Simulation summary

Formula; Symmetry; Case; measured; Theory; Remark; Result
B20 PtAl; P213; -1.6% biaxial strain in the (111) plane; -; GGA-PBEsol; -; "near-Fermi-level density of states (DOS, window half-width ≈ 0.2 eV) 0.197 states/eV per atom; energy relative to the unstrained structure 7.423 meV per atom; half-trace of the in-plane stress tensor (compression negative) -5.249 GPa"
intermetallic Mo3V; Cmcm; -; -; MACE-MPA-0 (machine-learned potential); -; "Hill-averaged shear modulus G_H 98.79 GPa; Young's modulus (Voigt–Reuss–Hill average) 266.6 GPa; Poisson's ratio ν_H in the Hill approximation 0.349; longitudinal sound velocity v_l (polycrystalline) 6.789 km/s; polycrystalline transverse sound velocity 3.268 km/s; θ_D from elastic constants 441.5 K"
intermetallic AgZr6Al; P4/mmm; -; -; BEEF-vdW; -; formation energy from the elements -0.1 eV/atom
Ga4In2P3Sb3; P3m1; -; -; PET-OMat-S (machine-learned potential); -; min. optical phonon freq. at Γ (imag. as negative) 28.78 cm-1
indium aluminum antimonide InAl5Sb6; R3; -; -; PET-OMAD-S (machine-learned potential); -; bulk elastic modulus 50 GPa
InPO4; I-4; -; -; HSE; -; calculated lowest direct bandgap 5.674 eV
AcSBr; P4/nmm; -; -; r2SCANh; -; mean atomic volume 32 Å3/atom
titanium molybdenum palladium germanide Ti2MoPd3Ge3; Amm2; -; -; BEEF-vdW; -; mean atomic volume 16 Å3/atom
strontium zinc oxide (SrZnO2); Pnma; -; volume 13.90 Å³/atom (diffraction); DFT-LDA; -; mean atomic volume 13 Å3/atom
aluminum hafnium niobium oxide AlHfNbO6; P-31c; -; -; SevenNet-0 (machine-learned potential); -; "Hill-averaged shear modulus G_H 82.57 GPa; Young's modulus (Voigt–Reuss–Hill average) 215.2 GPa; C11 349.9 GPa; C12 155.4 GPa; C13 119.1 GPa; C33 216.2 GPa"
Ag2AlBSe4; I-4; -; -; r²SCAN; -; "C33 79.60 GPa; C44 15.49 GPa; Poisson's ratio ν_H in the Hill approximation 0.381; longitudinal sound velocity v_l (polycrystalline) 4.122 km/s; polycrystalline transverse sound velocity 1.809 km/s; θ_D from elastic constants 217.5 K"
Au2CuGa3Sn3Zr3; P-1; under biaxial strain of -3% in the (010) plane, other dimensions fixed; -; HISS; -; calculated energy gap 0.0 eV
Al2In3N2P3; R3m; uniaxial [1-100] strain of +2.4%, laterally clamped; -; r²SCAN; -; "average nearest-neighbor distance ⟨d_NN⟩ 2.226 angstrom; shortest Al–neighbor distance in the first coordination shell 1.874 angstrom; maximum first-shell Al–neighbour separation r_max 2.367 angstrom"
HfO8Si2Sn; C2/m; -; -; HSE06+BSE; -; refractive index at 589 nm including excitonic effects 2.003
intermetallic WPtAl2; P4/mmm; -; -; r²SCAN; -; formation energy from the elements -0.5 eV/atom
BGeMo2; P63/mmc; -; -; DFT-LDA; doubtful: it includes the strain energy of another functional's geometry; formation energy from the elements -0.3 eV/atom